Simulation summary

monoclinic La$_{2}$YFeRu$_{2}$Si$_{6}$ (C2, No. 5); GGA-PBEsol; N(E) within ~0.4 eV of E$_{F}$: 0.636 states/eV per atom; Hill shear modulus: 42.14 GPa; Hill-averaged Young's modulus: 114.1 GPa; highest Γ-point phonon frequency of the simulation cell: 395.1 cm-1; enthalpy of mixing ΔH$_{mix}$ from the C2/m end members La$_{2}$YFe$_{3}$Si$_{6}$ and La$_{2}$YRu$_{3}$Si$_{6}$: -1.846 meV atom⁻¹; ν$_{VRH}$: 0.354
Ir4Ni (R-3m), -2% biaxial strain in the (0001) plane; r²SCAN; lattice parameter a: 2.645 Å; unit-cell parameter c: 32.67 Å; ρ: 20.83 g/cm3; average nearest-neighbor distance ⟨d$_{NN}$⟩: 2.600 Å; smallest first-neighbour distance of iridium: 2.570 Å; longest Ir bond length in the first coordination shell: 2.725 Å
trigonal BaIrRhO$_{6}$ (P312, No. 149); r²SCAN; atomic volume: 15 Å3/atom
trigonal Ba$_{2}$SrTi$_{3}$O$_{9}$ (P3m1, No. 156); r²SCAN (remark: doubtful: it includes the strain energy of another functional's geometry); enthalpy of formation: -3.4 eV atom⁻¹
monoclinic NaAgGe$_{2}$H$_{6}$ (Pm, No. 6); r²SCAN+D3(BJ); m$_{h}$* (harmonic average over directions): 0.975 m₀
NiAs-type scandium monotelluride, (11$\bar{2}$0) biaxial strain, ε = -1%; MACE-MPA-0 (machine-learned potential); E$_{strain}$: 1.895 meV atom⁻¹; mean in-plane stress σ$_{∥}$ (positive = tensile): -1.208 GPa
trigonal CsCdBiBr$_{6}$ (P312, No. 149); GGA-PBEsol; enthalpy of formation: -1.2 eV atom⁻¹
rhombohedral cesium hexafluoroaurate (R$\bar{3}$, No. 148); r²SCAN; lattice parameter a: 7.866 Å; unit-cell parameter c: 7.973 Å; ρ: 5.176 g/cm3; average nearest-neighbor distance ⟨d$_{NN}$⟩: 2.060 Å; smallest first-neighbour distance of fluorine: 1.911 Å; longest F bond length in the first coordination shell: 1.911 Å [measured: a = 7.81 Å (powder XRD)]
cubic Au$_{3}$TlTiS$_{4}$ (P$\bar{4}$3m, No. 215); vdW-DF-cx; electron band mass: 0.36 m₀
trigonal AgCu$_{3}$Ga$_{2}$ (P3m1, No. 156); r²SCAN-L; N(E) within ~0.2 eV of E$_{F}$: 0.306 states/eV per atom
cubic NbFe$_{4}$Pd (F$\bar{4}$3m, No. 216); vdW-DF-cx; N(E) within ~0.2 eV of E$_{F}$: 1.075 states/eV per atom; spin polarization ratio near the Fermi energy: -38.62 %; largest atomic spin magnetic moment: 1.942 μ_B
monoclinic ordered Sc$_{0.375}$In$_{0.375}$Ga$_{0.25}$N (P2/m, No. 10), (010) biaxial strain, ε = -1.2%; r²SCAN (remark: without LO-TO splitting); top zone-centre optical mode: 663 cm-1